DFT results

| Crystal | Space group | Case | measured | Theory | Remark | Result |
|---|---|---|---|---|---|---|
| SrTa4O6 | P4/mmm | - | - | r2SCAN | - | bulk modulus K 222 GPa |
| Na2MnSiO4 (sodium manganese silicate) | Pc | - | - | r2SCAN | without LO-TO splitting | highest-frequency Γ mode without LO–TO splitting 939 cm^-1 |
| AlSe (aluminum monoselenide) | P63/mmc | temperature: 600, bands: hse06, carriers: holes, doping: 19 | - | strained cells' levels (r2SCAN, without spin-orbit coupling) | - | hole deformation potential Ξ_h 3.9 eV |
| Bi4O4Se3 | Amm2 | (100) slab | - | r2SCAN | perhaps lowered by a distortion | γ_surf 0.44 J/m^2 |
| Sb2OTe2 | P4/nmm | - | - | HSE06+D3 | - | atomic volume 24.6 Å³/atom |
| Ca2BeN2 | C2/m | - | - | HSE06 | - | theoretical minimum direct band gap 2.27 eV |
| Zr5Co4Ni | P4/mmm | - | - | r2SCAN | - | density ρ 7.56 g/cm³; E_compound − E_competing phases 32 meV atom⁻¹; atomisation energy per atom 5.51 eV/atom; total DOS at the Fermi energy 0.73 per eV per atom |
| triclinic silver dimolybdate | - | - | volume 13.36 Å³/atom (diffraction) | r2SCAN+rVV10 | - | atomic volume 12.9 Å³/atom |